Computed values

Sc2InGa3N6 (No. 6) / GGA-PBEsol / unit-cell parameter a 5.365 Å / length of lattice vector b 3.113 Å / lattice constant c 7.590 Å
HfTaSe2Te2 (Pm), sheet, 3 layers / PBE+D3(BJ) / near-Fermi-level density of states (DOS, window half-width ≈ 0.2 eV) 0.488 states/eV per atom
WMoTe4 (C2/m), sheet, 3 layers / HSE06@PBE / ionization potential (IP) 4.7 eV
LuGaO3 (No. 185) / mBJ / calculated widest DOS gap near the Fermi level EF 4.515 eV / calculated E_LUMO − E_HOMO 4.515 eV
Ga5NP3As(100) slab (No. 44), thickness t = 3.8 Å / GGA-PBEsol / ionization potential (IP) 5.0 eV
WSeS (No. 187), substitutional Cl impurity at the Se site (ClSe) (site 1 of 2), doped with 25% chlorine / PBE+D3(BJ) / calculated E_LUMO − E_HOMO 0.000 eV
TaMoSe4 (P-6m2), Bi substituting for Se (next to 3 Ta), 1 in 16 / vdW-DF2 / near-Fermi-level density of states (DOS, window half-width ≈ 0.4 eV) 0.314 states/eV per atom
PAsO4 (No. 62) / PBE+D3(BJ) / formation enthalpy -1.8 eV atom⁻¹
Hf3CoRu2B3 (No. 38) / GGA-PBEsol / cell volume per atom 12 A^3/atom
Mn2SeTe(11-20) slab (No. 160), thickness t = 6.3 Å / GGA-PBEsol (remark: not the ground state) / magnetic moment per atom 2.3 μB/atom
HfNbAl6 (No. 12), substitutional Ge impurity at the Al site (GeAl) (next to 8 Al, 3 Hf and 1 Nb), 1 in every 18 substituted / PET-OMat-S (machine-learned potential) / ΔE_sub 0.3 eV
B2 CoAl(110) slab (No. 221), thickness t = 6.0 Å / GGA-PBEsol / mean nearest-neighbour distance 2.421 Å / film thickness measured between the outermost atomic centers 4.172 Å / shortest interatomic distance 2.388 Å
Mo3SSe5 (Cm), sheet, 3 layers / optB88-vdW / calculated lowest direct bandgap 1.127 eV
TiP-type ZrAs / GGA-PBEsol / cell volume per atom 20 A^3/atom [expt.: volume 20.16 Å³/atom (diffraction)]
α-LiBi(110) slab, thickness t = 7.1 Å / r²SCAN+D3(BJ) / near-Fermi-level density of states (DOS, window half-width ≈ 0.2 eV) 0.509 states/eV per atom
ScInN2 (No. 166) / GGA-PBEsol / lowest zone-center optical phonon frequency (negative if imaginary) 135.6 1/cm / mean high-frequency relative permittivity 9.055